compound, symmetry, experiment, method, atomic volume [A^3/atom]
rutile GeO2, P42/mnm, volume 9.21 Å³/atom (diffraction), r2SCAN meta-GGA, 9.3
marcasite-type chromium diantimonide, -, volume 22.59 Å³/atom (diffraction), rVV10, 23.8